Computed values

formula  space group  case  method  theoretical E_gap [eV]  measured
cubic lithium antimonide (Li₃Sb)  Fm-3m  -1% uniaxial strain along [111]  HSE06@PBE  1.18  unstrained Li3Sb (β, Fm-3m): band gap 1.25 eV
trigonal cadmium metaphosphate (CdP₂O₆)  P-31m  -  hybrid DFT (HSE06)  6.13  -
Ti2In  I4/mmm  -  DFT (r2SCAN)  0.00  -
zinc selenide (ZnSe)  -  +2% uniaxial strain along [001], other dimensions held  HSE06@PBE  2.25  unstrained ZnSe (F-43m): band gap 2.8 eV (bulk)
trigonal scandium gallium nitride (Sc₂GaN₃)  P-3m1  -  DFT-PBEsol  0.73  -
NaCl-type calcium sulfide  -  -1% uniaxial strain along [001]  GW (G₀W₀@PBE)  4.04  unstrained CaS (Fm-3m): band gap 4.4 eV (indirect)
tetragonal tin silicide (SnSi₃)  P-4m2  +1.5% biaxial strain in the (001) plane  DFT (r2SCAN)  0.53  -
trigonal B₂NP  P3m1  at 4.5 GPa  GFN1-xTB (tight binding)  1.35  -
rock-salt BaS  Fm-3m  -  DFT (r2SCAN)  2.52  band gap 4.0 eV
Au5Sn  R32  +0.8% uniaxial strain along [0001]  rev-vdW-DF2  0.00  unstrained Au5Sn (R32): band gap 0 eV (a metal, no gap)
antifluorite Rb2S  Fm-3m  -  HSE03  2.81  -
ZnO  F-43m  -  mBJ  2.47  band gap 3.27 eV (zinc blende)
CrB-type scandium monosilicide  -  -  DFT-PBEsol  0.00  band gap 0 eV (metallic, no gap)
rutile SnO2  P42/mnm  +1% uniaxial strain along [001]  HSE06@PBE  2.65  SnO2 (P42/mnm): band gap 3.5 eV (n-type electrode)
L10 CuPd  P4/mmm  -  DFT-PBEsol  0.00  CuPd (Pm-3m): band gap 0 eV (metallic, no gap)
CaF2-type nickel disilicide  -  at 4 GPa  DFT (LDA)  0.00  -